First-principles data

tetragonal SrCuZnGe2 [I-4m2] by r2SCAN+rVV10 -> calculated VBM–CBM gap 0.0 eV
trigonal ZrSSe [P3m1] by PBE+D3(BJ) -> cell parameter a 3.687 Å, c-axis length 5.884 Å, ρ 4.847 g cm⁻³, average distance from each atom to its closest neighbor 2.598 Å
Ta2Nb4C3 [P-3m1], +1.5% uniaxial strain along [1-100] by LAK (remark: doubtful) -> density of states N(E) averaged over approximately EF ± 0.2 eV 0.250 states/eV per atom
trigonal Cd2ZnTe3 [P3m1], ordered P3m1 structure with 17% unlike-atom pairs by GGA-PBE -> ρ 5.478 g cm⁻³, average distance from each atom to its closest neighbor 2.780 Å, cell parameter a 4.564 Å, c-axis length 22.62 Å
rhombohedral Mn2PBr [R3m], under 2 GPa pressure by GGA-PBE (remark: not the ground state) -> dilatation ΔV/V -21.72 %
RuCu [Pm-3m] by GGA-PBEsol -> calculated VBM–CBM gap 0.0 eV
rhombohedral Be2BVO6 [R3] by rev-vdW-DF2 -> calculated VBM–CBM gap 3.0 eV
tetragonal AsMnO3 [I4mm] by r2SCAN+rVV10 -> density of states N(E) averaged over approximately EF ± 0.4 eV 0.123 states/eV per atom, electron spin polarization in an energy window around EF 65.04 %, largest single-site spin moment (m_max) 4.187 Bohr magnetons
bcc Fe [Im-3m] by EAM (force field) -> bulk modulus K 166 GPa; vs expt.: bulk modulus 169.8 GPa (293 K, soft iron)
In2AlSb3 [I-4m2], +1% biaxial strain in the (001) plane, other dimensions held by PET-OMat-S (machine-learned potential) -> E(ε) − E(0) 1.842 meV atom⁻¹, average in-plane stress (tensile positive) 0.850 GPa
orthorhombic SnHfO4 [Cmmm] by LDA -> volume 12 Å³/atom
Cs2SnI6 double perovskite by PET-OMAD-S+D3(BJ) (machine-learned potential) -> volume 39 Å³/atom; vs expt.: volume 43.67 Å³/atom (293 K, diffraction)
monoclinic SiO2 [C2], +1.5% (001) biaxial strain by GGA-PBE (remark: doubtful) -> orientationally averaged effective hole mass (harmonic average) 4.707 m_e
hexagonal HfTaN2 [P-6m2], under 2 GPa pressure by GGA-PBEsol -> volume 11 Å³/atom
monoclinic Sn3GeSi2N8 [Pm], under 2 GPa pressure by LDA -> electron effective mass 0.30 m_e
ordered W0.5Mo0.5S2, two-dimensional structure, uniaxial strain of +2% in the sheet plane, transverse to the shortest primitive vector, no Poisson relaxation by GGA-PBE -> calculated VBM–CBM gap 1.4 eV
cubic CsCdCl3 [Pm-3m], in the CsCdBr3 lattice by SevenNet-0 (machine-learned potential) -> polycrystalline longitudinal sound velocity 2.613 km s⁻¹, transverse acoustic velocity vT in polycrystalline form 1.486 km s⁻¹, θD from elastic constants 149.7 K
monoclinic Sc2GaAl3N6 [Cm] by AM05 -> calculated VBM–CBM gap 2.9 eV
HfSSe, two-dimensional structure by r²SCAN -> valence band maximum below the vacuum level 6.2 eV
ZnIn2S4 [I-4], on the lattice of ZnGa2S4 by r²SCAN -> average distance from each atom to its closest neighbor 2.326 Å, mean bond length between the In site and its 4 nearest neighbours 2.429 Å
C11b WSi2, -2.4% (001) biaxial strain by PW91 (remark: without LO-TO splitting) -> highest-frequency Γ mode without LO–TO splitting 428 cm-1; vs expt.: WSi2 (I4/mmm): highest zone-centre phonon 450 cm⁻¹ (film, Raman scattering)
monoclinic LaLuNb2O8 [C2] by SevenNet-l3i5 (machine-learned potential) -> bulk modulus K 121 GPa
β-Lu2Si2O7 by revTPSS (remark: doubtful: it includes the strain energy of another functional's geometry) -> formation enthalpy -3.3 eV atom⁻¹
BN [Fmm2], +2.4% uniaxial strain along [100], other dimensions held by LDA (VWN) -> calculated min. direct gap 4.278 eV; vs expt.: BN (hexagonal (h-BN), P63/mmc): smallest direct gap 6.4 eV (film, 300 K, photocurrent spectroscopy)
monoclinic VNbO5 [Pm], +1.6% (001) biaxial strain by GGA-PBEsol (remark: doubtful) -> electron effective mass 1.02 m_e
tetragonal YLuB4C4 [P4/m] by GGA-PBEsol -> density of states N(E) averaged over approximately EF ± 0.2 eV 0.163 states/eV per atom
AuInSn [Cm], +3% biaxial strain in the (001) plane by r²SCAN -> calculated VBM–CBM gap 0.0 eV
rhombohedral HTaO3 [R-3c] by GGA-PBEsol -> formation enthalpy -2.1 eV atom⁻¹
orthorhombic Sc3TaO7 [C222_1], +1% (001) biaxial strain by GGA-PBE -> calculated min. direct gap 3.460 eV
monoclinic Y2ScInN4 [Cm], +1% (001) biaxial strain by GGA-PBE -> calculated VBM–CBM gap 1.0 eV
Sn2CSe6 [C222] by LDA (remark: doubtful: it relaxed to a cell whose proportions differ from the given one's by over 8%) -> formation enthalpy 0.4 eV atom⁻¹
wurtzite AlSb [P63mc], at 0.5 GPa by MACE-MPA-0 (machine-learned potential) (remark: without LO-TO splitting) -> highest-frequency Γ mode without LO–TO splitting 282 cm-1; vs expt.: AlSb (F-43m) at ambient pressure: highest zone-centre phonon 319 cm⁻¹ (infrared reststrahlen reflectivity)